Calculated properties

GGA-PBEsol run on Ta2VTi2C5 (space group No. 166) finished: incompressibility = 305 GPa
GGA-PBE run on Nb2TaC3 (space group No. 187) finished: incompressibility = 277 GPa
PET-OMat-S (machine-learned potential) run on MgSnN2 (magnesium tin nitride) (space group No. 156), in the unit cell of MgGeN2 finished: incompressibility = 218 GPa
MACE-MPA-0 (machine-learned potential) run on ordered Mg0.5Zn0.5SnO3 (space group No. 146) finished: incompressibility = 147 GPa
GGA-PBE run on ordered AlSb0.25As0.75 (space group No. 215) finished: incompressibility = 62 GPa
MACE-MPA-0 (machine-learned potential) run on ordered PtNiSi0.5Ge1.5 (space group No. 6) finished: incompressibility = 142 GPa
MACE-MPA-0 (machine-learned potential) run on ZnCoO2 (space group No. 187) finished: incompressibility = 118 GPa
GGA-PBE run on CdPb3SeTe3 (space group No. 47) finished: incompressibility = 44 GPa
GGA-PBE run on TaP (tantalum phosphide) (space group No. 109) finished: incompressibility = 205 GPa [experiment: bulk modulus 225 GPa (synchrotron XRD in a diamond anvil cell)]
PET-OMAD-S (machine-learned potential) run on Hg3Zn5S8 (space group Pm) finished: incompressibility = 68 GPa
Stillinger-Weber (force field) run on ordered Cd0.5Zn0.5Se0.75Te0.25 (space group No. 25) finished: incompressibility = 60 GPa
SevenNet-0 (machine-learned potential) run on ordered CdSe0.5Te0.5 (space group No. 166) finished: incompressibility = 54 GPa
PBE+D3(BJ) run on zinc blende aluminium phosphide (space group No. 216) finished: incompressibility = 89 GPa [experiment: bulk modulus 95 GPa]
MACE-MPA-0 (machine-learned potential) run on ZrNbO4 (space group Pmc21) finished: incompressibility = 141 GPa
GGA-PBEsol run on Sc2LaS4I (space group No. 123) finished: incompressibility = 54 GPa
GGA-PBEsol run on GeSi5 (space group No. 119) finished: incompressibility = 90 GPa
PET-MAD-S 1.6 (machine-learned potential) run on Be5S4Te (space group I-4m2) finished: incompressibility = 87 GPa
PET-OMAD-S (machine-learned potential) run on Pt2RhTe6 (space group No. 12) finished: incompressibility = 63 GPa
SevenNet-0 (machine-learned potential) run on HfSi5N8 (space group No. 6) finished: incompressibility = 199 GPa
r²SCAN run on ilmenite-type ZnSnO3 (space group R-3) finished: incompressibility = 170 GPa
EAM (force field) run on AgNiAl2 (space group P-6m2) (remark: doubtful: it relaxed to a cell whose proportions differ from the given one's by over 8%) finished: incompressibility = 103 GPa
GGA-PBEsol run on Be3CdSeTe3 (space group No. 25) finished: incompressibility = 58 GPa
PET-MAD-S 1.6 (machine-learned potential) run on ordered Nb0.5Ta0.5C (space group No. 123) finished: incompressibility = 235 GPa
PET-OMAD-S+D3(BJ) (machine-learned potential) run on AlBNP (space group No. 156), under 5 GPa pressure finished: incompressibility = 192 GPa
GGA-PBE run on LuTe (space group Fm-3m), on the lattice of LuSe finished: incompressibility = 151 GPa
SevenNet-l3i5 (machine-learned potential) run on TaRuSr2O6 (space group No. 123) finished: incompressibility = 172 GPa
PET-MAD-S 1.6 (machine-learned potential) run on Al4NP3 (space group No. 160), in the unit cell of Ga4NP3 finished: incompressibility = 95 GPa
PET-OMat-S (machine-learned potential) run on CuPt-ordered AlGaAs2 (space group R3m) finished: incompressibility = 63 GPa
MACE-MPA-0 (machine-learned potential) run on MnCdTe2 (space group No. 115) finished: incompressibility = 38 GPa [experiment: Cd0.5Mn0.5Te (alloy, zincblende, F-43m): bulk modulus 40 GPa (ultrasonic)]
vdW-DF run on cubic perovskite lead metastannate (space group No. 221) finished: incompressibility = 130 GPa
GGA-PBEsol run on ordered Cs0.5Li0.5TaO3 (space group No. 225), under 2.5 GPa pressure finished: incompressibility = 212 GPa
PET-MAD-S 1.6 (machine-learned potential) run on AlGaInN3 (space group No. 8) finished: incompressibility = 178 GPa